- SnPb$_{2}$MgTe$_{2}$S$_{2}$ (space group P2/m, monoclinic): HSE06 volume 28.2 Å³ per atom
- RhSrSi (space group P4/nmm, tetragonal): PBEsol volume 23.4 Å³ per atom
- Rh$_{6}$Li$_{3}$Si$_{2}$Ge (space group Immm, orthorhombic): r²SCAN+rVV10 volume 12.0 Å³ per atom
- Pb$_{5}$C$_{3}$Ge$_{2}$ (space group I$\bar{4}$m2, tetragonal): WC volume 24.1 Å³ per atom
- GaGe$_{2}$Sb (space group I$\bar{4}$2d, tetragonal): r2SCAN volume 26.0 Å³ per atom
- NiTiGe (space group Pnma, orthorhombic), under uniaxial strain of -2% in the [010] direction: MACE-MPA-0 (machine-learned potential) volume 14.0 Å³ per atom
- LaZrBiO6 (space group #149): SevenNet-l3i5 (machine-learned potential) volume 15.7 Å³ per atom
- SnGe$_{3}$S$_{2}$Se$_{2}$ (space group R3m, rhombohedral), under an applied pressure of 3 GPa: PET-OMAD-S (machine-learned potential) volume 20.5 Å³ per atom
- ordered Cd$_{0.375}$Zn$_{0.625}$O (space group P3m1, trigonal): PBEsol volume 13.3 Å³ per atom
- hexagonal cesium potassium palladium germanide CsKPdGe2 (space group P-6m2), +2% (10-10) biaxial strain: B3LYP volume 47.0 Å³ per atom
- Pt$_{7}$Co (space group I4/mmm, tetragonal): EAM (force field) volume 14.5 Å³ per atom
- Sc2NiSb (space group Amm2): PBEsol volume 19.5 Å³ per atom
- Pb$_{3}$GeO (space group Imma, orthorhombic): HSE06 volume 24.2 Å³ per atom
- ZnRh$_{2}$Nb (space group Fm$\bar{3}$m, cubic): rMS-RPBEl volume 14.6 Å³ per atom
- Hf$_{2}$NaN$_{3}$ (space group P$\bar{3}$m1, trigonal): MACE-MPA-0 (machine-learned potential) volume 12.7 Å³ per atom
- alpha-CO (space group P213): r²SCAN+D3(BJ)-ATM volume 21.0 Å³ per atom
- PdGa$_{6}$La (space group P4/mmm, tetragonal): HISS volume 18.9 Å³ per atom
- OsMgO$_{4}$ (space group P2/c, monoclinic): r2SCAN volume 10.8 Å³ per atom
- AgAu$_{4}$Ni (space group P4/mmm, tetragonal): r2SCAN volume 16.3 Å³ per atom
- Ir$_{2}$BaP$_{2}$ (space group I4/mmm, tetragonal): MS2 volume 19.7 Å³ per atom; vs experimental value: volume = 19.58 Å³/atom (diffraction)
- AlAgSeTe (space group Cc, monoclinic): LDA volume 26.0 Å³ per atom
- Al$_{6}$P$_{3}$AsSb$_{2}$ (space group P3m1, trigonal), under uniaxial strain of -0.5% in the [0001] direction: mBEEF volume 23.5 Å³ per atom
- AlGa$_{2}$NP$_{2}$ (space group Imm2, orthorhombic), -1% (001) biaxial strain: PET-OMAD-S+D3(BJ) (machine-learned potential) volume 16.1 Å³ per atom
- ordered Sn$_{0.125}$Si$_{0.875}$ (space group Amm2, orthorhombic), under uniaxial strain of +2.25% in the [001] direction: PET-MAD-S 1.6 (machine-learned potential) volume 22.0 Å³ per atom
- fluorite-type Al$_{2}$Pt (space group Fm$\bar{3}$m, cubic): rev-vdW-DF2 volume 17.4 Å³ per atom; vs experimental value: volume = 17.20 Å³/atom (diffraction)
- MoV$_{2}$TiO$_{6}$ (space group R3, rhombohedral), -1.2% (11$\bar{2}$0) biaxial strain: r2SCAN (remark: doubtful) volume 10.4 Å³ per atom
- Cu$_{3}$Te$_{2}$ (space group P4mm, tetragonal): HSEsol+SOC volume 19.1 Å³ per atom
- WC-type ZrS (space group P-6m2): LDA volume 17.0 Å³ per atom; vs experimental value: ZrS (P4/nmm): volume = 19.88 Å³/atom (diffraction)
- Rb2KInI4 (space group #10): PET-OMat-S (machine-learned potential) volume 48.8 Å³ per atom
- GaInPSb (space group P3m1, trigonal), -2% (0001) biaxial strain: PBEsol volume 26.2 Å³ per atom
- Tl$_{2}$Li$_{2}$STe$_{3}$ (space group C2, monoclinic), +1% (001) biaxial strain: HSE06 volume 31.4 Å³ per atom
- A15 W$_{3}$Si: MACE-MPA-0 (machine-learned potential) volume 14.9 Å³ per atom